CoZn [Pm-3m] was studied in AM05, where its volume equals 11.3 Å^3/atom.
Within r²SCAN+rVV10, SnGeO2 [P4mm] is found to have a theoretical density of 6.040 g/cm³, a ⟨d_NN⟩ of 2.107 angstrom, a Sn–neighbour distance averaged over the 4 closest atoms of 2.197 angstrom and a Ge–neighbour distance averaged over the 4 closest atoms of 2.078 angstrom.
LiCuSc2Te4 [I-42m] was studied in optB88-vdW, where its elastic-constant Debye temperature T_D equals 145.9 K.
SrFe2S4 [I4/m] was studied in HSE06, where its calculated minimum direct band gap equals 2.758 eV and its highest spin magnetic moment among all atomic sites equals 3.719 μ_B.
Within rVV10, Ga2TeS [P63mc] (biaxially strained by +2.4% in the (0001) plane, cell otherwise fixed) is found to have a strain-induced change in total energy of 8.901 meV per atom and a mean in-plane stress (negative in compression) of 2.081 GPa.
Within optB88-vdW, Y2ScInO [P4/mmm] is found to have an electronic DOS in a window of about ±0.2 eV centered on the Fermi energy of 0.705 states/eV per atom.
Within CHGNet 0.3.0 (machine-learned potential), AuAg2 [C2/m] is found to have a frequency of the lowest Γ-point optical mode (negative values denote imaginary frequencies) of 42.00 cm^-1.
Within HSE06+D3(BJ), Hf2H4SeS3 [Cm] (remark: doubtful) is found to have a hole eff. mass (directional harmonic avg.) of 0.347 m_e.
Within WC, TiMo2Ru3 [P4/mmm] (at the lattice parameters of TiTa2Ru3) is found to have a calculated electronic band gap of 0.00 eV.
Within r2SCAN, Na2ZnSiTe4 [I-4] is found to have a lattice parameter a of 7.160 angstrom, a c-axis lattice parameter of 10.26 angstrom, a theoretical density of 4.105 g/cm³, a ⟨d_NN⟩ of 2.691 angstrom and a Na–neighbour distance averaged over the 4 closest atoms of 3.141 angstrom.
Zr2TiPt3GeSi2 [Imm2] was studied in PBEsol, where its electron effective mass m* equals 0.51 m_e.
In2GaPAs2 [I-4m2] was studied in PBEsol, where its ΔH_f equals -0.22 eV/atom.
Within HSE06, MgGaAlSeS2Te [P1] (-0.8% biaxial strain in the (001) plane) is found to have a calculated electronic band gap of 2.95 eV.
AlGaAs2O8 [I-4m2] was studied in LDA, where its electron effective mass m* equals 0.28 m_e.
Within HSE06, Al7As5Sb2 [R3m] (under an applied pressure of 6 GPa) (remark: without LO-TO splitting) is found to have a highest optical phonon frequency at Γ of 420 cm^-1.
Rb3SeO4F [P-43m] was studied in PBEsol (remark: doubtful), where its hole eff. mass (directional harmonic avg.) equals 3.409 m_e.
Within PBEsol, Ba2MgBi2 [Cmc21] is found to have a ΔH_f of -0.85 eV/atom.
AgAlTe2 (silver aluminium telluride) [P3m1] was studied in AM05, where its bulk elastic modulus equals 55 GPa.
ZrRuNiGa [F-43m] was studied in PBEsol, where its electronic DOS in a window of about ±0.2 eV centered on the Fermi energy equals 0.709 states/eV per atom, its average electron speed at the Fermi level equals 3.531 10⁵ m/s, its unscreened plasma energy averaged over polarisation directions equals 4.323 eV and its bulk resistivity × MFP, directional mean equals 10.20 10⁻¹⁶ Ω m².
Within r²SCAN+D3(BJ), V3Mo2 [I4/mmm] is found to have a volume of 13.8 Å^3/atom.
Zr3Au2In [P4/mmm] was studied in PET-OMat-S (machine-learned potential), where its ΔH_f equals -0.47 eV/atom.
Within RPA@r²SCAN, BaCaOsO6 [P3] is found to have a formation energy referenced to the P-3 phases of Ca2OsO6 and Ba2OsO6 of 40.12 meV per atom.
MoF3 (molybdenum(III) fluoride) [C2/m] was studied in optB88-vdW (remark: doubtful: it includes the strain energy of another functional's geometry), where its ΔH_f equals -2.41 eV/atom.
Within PBEsol, MnIr3 [Pm-3m] is found to have a volume of 13.4 Å^3/atom.
Within rVV10, CaSn2Br6 [R-3m] is found to have a calculated electronic band gap of 1.96 eV.
Within r2SCAN, vacancy-ordered double perovskite caesium hexachloroplumbate(IV) is found to have a volume of 32.5 Å^3/atom. In the lab, Cs2PbCl6 (Fm-3m) shows a volume of 31.57 Å³/atom (diffraction).
MgZn3Se4 [Amm2] was studied in PBEsol, where its hole eff. mass (directional harmonic avg.) equals 0.450 m_e, its isotropic shear modulus μ (Hill approximation) equals 9.47 GPa, its VRH Young's modulus equals 26.84 GPa, its highest Gamma-point phonon wavenumber of the calculated cell equals 312.3 cm^-1, its formation energy referenced to the P42/mnm phases of MgSe and ZnSe equals 12.13 meV per atom and its Voigt-Reuss-Hill Poisson ratio ν_VRH equals 0.418.
AgCuZn2 [I-4m2] was studied in PBEsol, where its volume equals 13.8 Å^3/atom.
TaFeIr2 [I-4m2] was studied in PET-OMat-S (machine-learned potential) (remark: not the ground state), where its ΔH_f equals -0.40 eV/atom.
Hf2ZrSnSe8 [P3m1] was studied in r²SCAN+D3(BJ) (remark: without LO-TO splitting), where its highest optical phonon frequency at Γ equals 267 cm^-1.
CsRb2LuI6 [R3] was studied in PBEsol, where its ΔH_f equals -1.62 eV/atom.
Ta2SbAsO10 [P-4] was studied in r2SCAN (remark: doubtful: two programs disagree under PBEsol), where its hole eff. mass (directional harmonic avg.) equals 2.803 m_e.